First-principles data

Ba5Mg4Au4 [P-1], Pb substituting for Mg, 1 in 8 / PBEsol / lattice parameter a: 4.717 Å / b-axis length: 9.266 Å / c: 9.417 Å / mean distance between the dopant and its 8 nearest neighbours: 3.143 Å / per-atom volume change ΔV/V_0: 0.738 %
Rb₄Ag₂As₂SeS₇ [P1], close pair / HSE06 / lattice parameter a: 7.846 Å / b-axis length: 11.31 Å / c: 11.64 Å / shortest Se–Se distance: 3.541 Å
MgCuP [P4/nmm], Si-for-P substitution, 6.25% Si / r²SCAN / lattice parameter a: 3.835 Å / c: 6.125 Å / mean distance between the dopant and its 9 nearest neighbours: 2.582 Å / per-atom volume change ΔV/V_0: 0.324 %
MgCdZnTe₃ [Imm2], Cl-for-Te substitution (next to 2 Mg and 2 Zn), 1 in 15 / r²SCAN / lattice parameter a: 4.531 Å / b-axis length: 4.551 Å / c: 19.15 Å / mean distance between the dopant and its 4 nearest neighbours: 3.025 Å / per-atom volume change ΔV/V_0: 1.419 %
Ba₂CuZnO₄ [P4/mmm], Sb-for-Cu substitution, 1 in 4 / r²SCAN / lattice parameter a: 3.991 Å / c: 8.873 Å / mean distance between the dopant and its 4 nearest neighbours: 1.982 Å / per-atom volume change ΔV/V_0: 1.046 %
HfNb2VO8 [Cmmm], P substituting for O (next to 1 Hf and 2 Nb), 1 in 16 / r²SCAN / lattice parameter a: 6.610 Å / b-axis length: 7.244 Å / c: 6.245 Å / mean distance between the dopant and its 3 nearest neighbours: 2.386 Å / per-atom volume change ΔV/V_0: 7.322 %
Hf₂SnS₅Se, In-for-Hf substitution (next to 6 S) in a sheet, 1 in 6 / r²SCAN / lattice parameter a: 3.642 Å / b-axis length: 19.34 Å / thickness excluding van der Waals radii: 3.184 Å / mean distance between the dopant and its 6 nearest neighbours: 2.636 Å / per-atom area change ΔA/A_0: -0.271 %
PtNiCu₃ [Imm2] / r²SCAN / lattice parameter a: 2.658 Å / b-axis length: 3.520 Å / c: 12.95 Å / density: 12.18 g cm⁻³ / average distance from each atom to its closest neighbor: 2.482 Å / minimum interatomic distance: 2.438 Å
TaMoCo₅Pt [Amm2], Hf-for-Ta substitution, 1 in 4 / r²SCAN / lattice parameter a: 4.247 Å / b-axis length: 5.271 Å / c: 8.923 Å / mean distance between the dopant and its 12 nearest neighbours: 2.649 Å / per-atom volume change ΔV/V_0: 0.698 %
Mg3N2 [R-3c] / HSE06 / lattice parameter a: 5.381 Å / c: 14.24 Å / density: 2.816 g cm⁻³ / average distance from each atom to its closest neighbor: 2.086 Å / minimum interatomic distance: 2.086 Å [experiment: Mg3N2 (body-centred cubic, Ia-3): density 2.71 g/cm³]
TiNb₂Mo₃ [P4/mmm], Ta-for-Nb substitution, 1 in 8 / r²SCAN / lattice parameter a: 3.201 Å / c: 9.574 Å / mean distance between the dopant and its 8 nearest neighbours: 2.776 Å / per-atom volume change ΔV/V_0: 0.006 %
potassium metaniobate [Pm] / PBEsol / lattice parameter a: 3.969 Å / b-axis length: 3.969 Å / c: 4.067 Å [experiment: KNbO3 (Pm): a = 4.046 Å (nanostructure, 298 K, diffraction, on the paper's own axes)]